With HISS, we obtain for 8H-ZnS (-2.4% isotropic strain within the (10$\bar{1}$0) plane) (remark: without LO-TO splitting) a top zone-centre optical mode of 367 cm-1. Experimentally, unstrained ZnS (F-43m) has a highest zone-centre phonon of 277 cm⁻¹ (Raman scattering at room temperature). Calculations on In$_3$SbS$_3$ (Cm) with M06-SX yield a computed lowest direct band-gap energy E$_{dir}$ of 0.836 eV. Calculations on Ga4AlN5 (I-4m2) with DFT-PBEsol yield a computed lowest direct band-gap energy E$_{dir}$ of 2.104 eV. Experimentally, Al0.2Ga0.8N (alloy, P63mc) has a band gap of 3.81 eV (film, photoluminescence peak). Calculations on PdLaGe$_2$Si (I4mm) (+2% biaxial strain parallel to (100), zero out-of-plane strain) with HISS (remark: doubtful) yield a strain energy per atom of 11.39 meV atom⁻¹. Calculations on CuTa$_5$ (Cmmm) with DFT-PBEsol yield a lowest zone-center optical phonon frequency (negative if imaginary) of 85.67 cm-1. Calculations on Ge$_2$AsPSe$_2$ (P$\bar{1}$) with HSE06+D3(BJ) yield a V/N of 22.5 Å³/atom. Calculations on CaHOF (Pmn21) with DFT-PBEsol yield a V/N of 11.9 Å³/atom. Calculations on GaPdNb (P$\bar{6}$m2) with DFT (r2SCAN) yield a V/N of 15.7 Å³/atom.